SevenNet-0 (machine-learned potential) gives NiGaAs (space group F-43m) a modulus of rigidity (Hill average) of 7.29 GPa, a VRH-averaged elastic modulus E of 21.36 GPa, an elastic stiffness coefficient c11 of 124.5 GPa, an elastic stiffness coefficient c12 of 95.06 GPa, an elastic stiffness coefficient c44 of 4.36 GPa and a Poisson's ratio (Hill) of 0.466.
DFT (PBEsol) predicts that PbSn (space group F222) has an electronic DOS in a window of about ±0.2 eV centered on the Fermi energy of 0.542 states/eV per atom.
MACE-MPA-0 (machine-learned potential) predicts that CrP (space group P-6m2) has a ΔE_f of -0.45 eV atom⁻¹. Experiment gives CrP (Pnma) a formation enthalpy of -124.2 kJ/mol (298.15 K, chemical vapour transport equilibria).
DFT-LDA gives ZrTiO4 (space group Cmmm) (+0.8% biaxial strain in the (100) plane) a calculated direct gap E_g,dir of 2.190 eV. As measured, unstrained ZrTiO4 (alloy, Pbcn) has a band gap of 3.65 eV (diffuse reflectance at room temperature).
PET-OMat-S (machine-learned potential) gives CoNiO6Sr2 (space group P4/mmm) (biaxial ε_∥ = -3.6%, (100) plane) a V/N of 11.2 A^3/atom.
HSE06@PBE predicts that GaBP2 (space group P3m1) (+1.6% biaxial strain in the (0001) plane) has a calculated direct gap E_g,dir of 1.666 eV.
LAK predicts that RuSi2 (space group Fm-3m) (lattice fixed to that of CoSi2) has an electronic DOS in a window of about ±0.2 eV centered on the Fermi energy of 0.557 states/eV per atom and an avg. Fermi velocity v_F of 6.873 10⁵ m/s.
SevenNet-l3i5 (machine-learned potential) predicts that SnSiC2 (space group P3m1) has a V/N of 13.2 A^3/atom.
PET-OMAD-S (machine-learned potential) gives TeZn (biaxial ε_∥ = +1.2%, (001) plane) a V/N of 28.3 A^3/atom. Experimentally, unstrained TeZn (F-43m) has a volume of 28.22 Å³/atom (diffraction).
DFT (PBEsol) predicts that Co2GeNi6Si3 (space group P3m1) (at 15 GPa) has a ΔV/V of -5.662 %.
GFN1-xTB (tight binding) predicts that ordered Si0.125Ge0.875 (space group P-43m) (biaxial ε_∥ = -1%, (110) plane) has a V/N of 23.7 A^3/atom.
PW91 gives NTa (space group P63/mmc) (remark: doubtful: it includes the strain energy of another functional's geometry) an energy per atom referenced to the P-62m structure of 264.1 meV atom⁻¹.
DFT (PBEsol) predicts that Si2TaZr (space group Immm) has an electronic DOS in a window of about ±0.2 eV centered on the Fermi energy of 0.456 states/eV per atom and an avg. Fermi velocity v_F of 6.204 10⁵ m/s.
r2SCAN meta-GGA predicts that delta-WN (space group P-6m2) has an electronic DOS in a window of about ±0.2 eV centered on the Fermi energy of 0.494 states/eV per atom and an avg. Fermi velocity v_F of 7.229 10⁵ m/s.
DFT (PBE) predicts that HfTa3Si4 (space group Pmm2) has a mass per unit volume of 10.49 g/cm³, an average nearest-neighbour interatomic distance of 2.662 angstrom, a lattice parameter a of 3.406 angstrom, a b lattice parameter of 7.917 angstrom, a unit-cell edge length c of 4.894 angstrom and an average distance from the Hf site to its 10 nearest neighbors of 2.829 angstrom.
SevenNet-l3i5 (machine-learned potential) gives alpha-CdO4S (space group Pmn21) an incompressibility of 53 GPa.
SevenNet-0+D3(BJ) (machine-learned potential) predicts that S4SnTi (space group P-3m1) has a V/N of 20.2 A^3/atom.
r2SCAN meta-GGA predicts that zincblende MnN (biaxial ε_∥ = -2%, (110) plane) has a V/N of 9.3 A^3/atom.
DFT (PBEsol) gives AlBaLaO4 (space group I4mm) a minimum optical phonon frequency ω_min at the Γ point (imaginary modes negative) of 102.9 cm^-1, an ε_∞ (isotropic average) of 4.608, a static refractive index n(0) averaged over directions of 2.147 and a Δn (n_e − n_o) of 0.027.
DFT (PBEsol) gives Zr3GeO8 (space group Cm) (remark: doubtful) a conduction-band effective mass of 1.07 m₀.
vdW-DF-C09 gives Ca2MgH4P2O10 (space group P-1) (-2% biaxial strain in the (001) plane) a calculated VBM–CBM gap of 5.75 eV.
DFT (PBE) predicts that STi2 (space group P-3m1) (remark: doubtful: it includes the strain energy of another functional's geometry) has a ΔE_f of -0.95 eV atom⁻¹.
r2SCAN meta-GGA gives CsN2 (space group I4/mmm) an electronic DOS in a window of about ±0.2 eV centered on the Fermi energy of 0.652 states/eV per atom and an avg. Fermi velocity v_F of 3.699 10⁵ m/s.
DFT (PBEsol) predicts that hexagonal antiperovskite Ba3NNa (biaxial ε_∥ = -2%, (10-10) plane) has an electronic DOS in a window of about ±0.2 eV centered on the Fermi energy of 0.744 states/eV per atom, an E_strained − E_unstrained of 2.969 meV atom⁻¹ and a direction-averaged in-plane stress σ_ip (positive for tension) of -0.566 GPa.
revPBE gives Co (space group Fm-3m) an elastic stiffness coefficient c12 of 154.4 GPa, an elastic stiffness coefficient c44 of 127.2 GPa, a highest spin moment of any atom of 1.703 Bohr magnetons, a Poisson's ratio (Hill) of 0.300, a longitudinal acoustic velocity (polycrystalline average) of 5.862 km/s and a S-wave velocity of the polycrystalline material of 3.134 km/s. Experimentally, it has a C12 of 160 GPa (298 K), a C44 of 92 GPa (298 K) and a Poisson's ratio of 0.337 (β (fcc), 298 K). Experimentally, Co (P63/mmc) has a longitudinal speed of sound of 5.732 km/s and a transverse speed of sound of 3 km/s. Experimentally, Co (cubic close-packed (fcc), nanocrystalline, Fm-3m) has an ordered moment of 1.8 μB (film, 21.6 nm, for Co, 300 K, SQUID magnetometry).
PET-OMat-S (machine-learned potential) predicts that HfO6SnSr2 (space group I4/m) (biaxial ε_∥ = +1.5%, (001) plane) has a V/N of 14.1 A^3/atom.
DFT (PBE) predicts that ordered RuGe0.5Si0.5 (space group Pmn21) has an electronic DOS in a window of about ±0.2 eV centered on the Fermi energy of 0.754 states/eV per atom.
MACE-MPA-0 (machine-learned potential) gives hexagonal CrSi2 a V/N of 11.9 A^3/atom. When it is measured, the volume is 12.02 Å³/atom (diffraction).
SevenNet-0 (machine-learned potential) gives BiHgPRu (space group R3m) (remark: without LO-TO splitting) a highest-frequency Γ mode without LO–TO splitting of 303 cm^-1.
GFN1-xTB (tight binding) predicts that MoSSe3W (space group P3m1) (remark: doubtful: it relaxed to a cell whose proportions differ from the given one's by over 8%) has a calculated direct gap E_g,dir of 0.938 eV.
MACE-MPA-0 (machine-learned potential) gives AsNa4PZn (space group R3m) a modulus of rigidity (Hill average) of 13.08 GPa, a VRH-averaged elastic modulus E of 34.03 GPa, an elastic stiffness coefficient c11 of 53.44 GPa, an elastic stiffness coefficient c12 of 18.27 GPa, an elastic stiffness coefficient c13 of 13.52 GPa and an elastic stiffness coefficient c33 of 58.85 GPa.
DFT-LDA predicts that a 2D slab of OZn (lattice fixed to that of NiO) has an ionization potential (IP) of 3.04 eV.